When monoclinic Bi3SbO2Se4 in Cm, no. 8 is calculated with r²SCAN, the volume is 25 Å³ per atom. We ran HSE06 on TiMnRhGe in F-43m (-0.8% biaxial strain in the (001) plane) and found that its volume is 13 Å³ per atom. When rhombohedral GaAlN2 in R-3m, no. 166 (P = 16 GPa) is calculated with r2SCAN-L, the volume is 8 Å³ per atom. When monoclinic MgCdZnS3 in Cm, no. 8 is calculated with SevenNet-l3i5 (machine-learned potential), the volume is 23 Å³ per atom. When tetragonal TaAuAl in I4mm, no. 107 is calculated with PET-OMAD-S (machine-learned potential), the volume is 16 Å³ per atom. Experimentally, unstrained GeO2 (P42/mnm) has a volume of 9.23 Å³/atom (diffraction). We ran PBEsol on tetragonal GeO2 ((110)-plane biaxial strain: -1%) and found that its volume is 9 Å³ per atom. We ran PBEsol on orthorhombic W2Mo in Fmmm, no. 69 and found that its volume is 16 Å³ per atom. We ran PET-MAD-S 1.6 (machine-learned potential) on WNb2Al9 in Fmmm and found that its volume is 15 Å³ per atom. When trigonal CsAlBiH in P3m1, no. 156 is calculated with r2SCAN+D3(BJ)-ATM, the volume is 30 Å³ per atom. Experimentally, Tl3CO3F (P21/m) has a volume of 18.27 Å³/atom (diffraction). When hexagonal Tl3CO3F in P63/m, no. 176 is calculated with SG4, the volume is 18 Å³ per atom. We ran r2SCAN+D3(BJ) on monoclinic C3IN in P21/m, no. 11 and found that its volume is 21 Å³ per atom. In experiments on Ti2Cd (I4/mmm), the volume is 18.36 Å³/atom (diffraction). We ran PBEsol on Ti2Cd in C2/m and found that its volume is 18 Å³ per atom. We ran EAM (force field) on Ta2W4Mo in R-3m (+0.8% uniaxial strain along [0001]) and found that its volume is 16 Å³ per atom. When Ba2SeH2 in I4/mmm is calculated with LDA, the volume is 22 Å³ per atom. Experiment gives LiCu2Si (Fm-3m) at ambient pressure a volume of 12.04 Å³/atom (diffraction). When LiCu2Si in Fm-3m (at 5 GPa) is calculated with PET-OMAD-S (machine-learned potential), the volume is 11 Å³ per atom. When tetragonal Nb3W5 in I-4m2, no. 119 is calculated with r²SCAN, the volume is 17 Å³ per atom. We ran PBEsol on trigonal In2PN in P3m1, no. 156 and found that its volume is 20 Å³ per atom. We ran HSE06 on tetragonal Sc3ZnIn2 in P4/mmm, no. 123 and found that its volume is 21 Å³ per atom. When Cu (Fm-3m) is measured, the volume is 11.81 Å³/atom (diffraction). We ran PET-OMAD-S (machine-learned potential) on Cu in Fm-3m and found that its volume is 11 Å³ per atom. When orthorhombic YBO2S in Cmc21, no. 36 is calculated with AM05, the volume is 18 Å³ per atom. When tetragonal CoNi3 in I4/mmm, no. 139 is calculated with r2SCAN+rVV10, the volume is 10 Å³ per atom. We ran HSE06 on PbNbP2O8 in C2/m and found that its volume is 14 Å³ per atom. We ran WC on NaLiSe in F-43m and found that its volume is 22 Å³ per atom. When LaNi4Si in Cmmm is calculated with r²SCAN, the volume is 14 Å³ per atom.